Calculations on β-MoB (space group Cmcm) with PET-MAD-S 1.6 (machine-learned potential) yield a volume of 10.3 Å³ per atom. As measured, MoB (I41/amd) has a volume of 10.23 Å³/atom (diffraction).

Calculations on MnFePtPd (space group Cmmm) (+1% biaxial strain in the (001) plane) with PBEsol yield a longest distance from Mn to its first shell of neighbours of 2.738 Å and a strain normal to the (001) plane of -0.589 %.